| crystal | symmetry | case | experiment | method | remark | result |
|---|---|---|---|---|---|---|
| trigonal Te | - | - | - | r2SCAN+D4 | - | lowest optical phonon at the zone centre (negative if imaginary) 86.99 cm⁻¹ |
| V4CuAs | P4/mcc | - | - | GGA-PBE | - | volume 13.8 Å³/atom |
| ordered Mg0.75Zn0.25O | P4/mmm | - | - | PBE+D3(BJ) | - | calculated band gap 2.62 eV |
| ordered In0.5Al0.5N | P3m1 | (0001) biaxial strain, ε = -1.5% | In0.5Al0.5N (alloy, wurtzite, P63mc): optical gap 2.56 eV (film, sputtered on sapphire, degenerate n-type 10^20-10^21 cm-3, Burstein-Moss shifted) | GW (G0W0 from PBE) | - | calculated band gap 1.96 eV |
| HfSiC2 | P6_3mc | +3% uniaxial deformation along [11-20], cell otherwise fixed | - | CHGNet 0.3.0 (machine-learned potential) | - | energy relative to the unstrained cell 8.766 meV/atom; uniaxial stress, positive in tension 7.012 GPa |
| ordered Hf0.75Zr0.25O2 | P-42m | - | - | WC | doubtful | hole mass (harmonic mean over directions) 1.206 m_e |
| Pb3S2Se | P-3m1 | +1.5% axial strain in the [0001] direction | - | SevenNet-0 (machine-learned potential) | - | volume 28.2 Å³/atom |
| InCrF4 | P-43m | - | - | GGA-PBE | - | density of states within about 0.2 eV of the Fermi level 1.009 states/eV per atom; spin polarisation near the Fermi level 100 %; largest spin moment on one atom 2.826 μB |
| ordered InP0.5Sb0.5 | R3m | with the lattice vectors of In2PAs | - | GGA-PBE | doubtful: differences from other cells or methods may come from unequal k-meshes, smearings or other settings | lowest optical phonon at the zone centre (negative if imaginary) 25.86 cm⁻¹ |
| NaPBr4 | Cmcm | - | - | PBE+D3(BJ) | - | density 3.155 g/cm³; mean distance to the nearest neighbour 2.532 Å; lattice constant a 9.849 Å; lattice constant b 7.777 Å; lattice constant c 10.27 Å; mean distance from the P site to its 4 nearest neighbours 2.441 Å |
| TiCoSi | P-62m | - | - | RPBE | - | energy of formation -0.75 eV/atom |
| ordered Mg0.25Hg0.25Zn0.5Te | P-4m2 | -1.5% axial strain in the [100] direction | - | r²SCAN | without LO-TO splitting | top optical phonon 286 cm-1 |
| BaSnS2 | P21/c | - | - | GGA-PBEsol | - | hole mass (harmonic mean over directions) 0.401 m_e |
| bcc Fe | Im-3m | +2.4% uniaxial strain along [001], other dimensions held | unstrained Fe (bcc, Im-3m): saturation moment per atom 2.2 μB | DFT-LDA | - | net moment 2.13 μB/atom |
| stannite-type Cu2CdSiTe4 | - | - | a = 6.12, c = 11.79 Å (tetragonal), density 5.86 g/cm³ (stannite, 300 K, X-ray) | GGA-PBEsol | - | lattice constant a 6.100 Å; lattice constant c 11.79 Å; density 5.892 g/cm³; mean distance to the nearest neighbour 2.583 Å; shortest distance from Si to its first shell of neighbours 2.555 Å; longest distance from Si to its first shell of neighbours 2.555 Å |
| LiBeAs | P4/nmm | +1% axial strain in the [100] direction | - | PET-OMat-S (machine-learned potential) | without LO-TO splitting | top optical phonon 550 cm-1 |
| Sn4Si4C5Ge3 | Pm | - | - | r2SCAN+rVV10 | - | density of states within about 0.4 eV of the Fermi level 0.119 states/eV per atom |
| ordered Ge0.3125Si0.6875 | Pm | (010) biaxial strain, ε = +2% | - | r²SCAN | - | lattice constant a 6.845 Å; lattice constant b 3.849 Å; lattice constant c 13.08 Å; density 3.239 g/cm³; mean distance to the nearest neighbour 2.390 Å; shortest distance from Ge to its first shell of neighbours 2.399 Å |
| TiMo2 | Fmmm | +2% axial strain in the [010] direction | - | GGA-PBE | - | density of states within about 0.2 eV of the Fermi level 1.069 states/eV per atom; mean Fermi velocity 4.462 10⁵ m/s; energy relative to the unstrained cell 3.830 meV/atom; uniaxial stress, positive in tension 4.189 GPa |
| CoPdSn4 | P4/mmm | - | - | GGA-PBEsol | - | energy of formation -0.28 eV/atom |
| Ga5Al3N8 | Cm | -2% uniaxial strain along [001] | - | GGA-PBEsol | - | longest distance from Ga to its first shell of neighbours 1.958 Å; mean transverse strain 0.574 % |
| Si3GeSn2 | I-4m2 | at 3 GPa | - | GW (G0W0 from PBE) | - | calculated smallest direct gap 0.771 eV |
| Mo3SnTe8 | - | nanosheet | - | DFT-LDA | - | calculated band gap 0.00 eV |
| marcasite-type RuAs2 | - | - | band gap 0.8 eV | RPBE | - | calculated band gap 0.46 eV |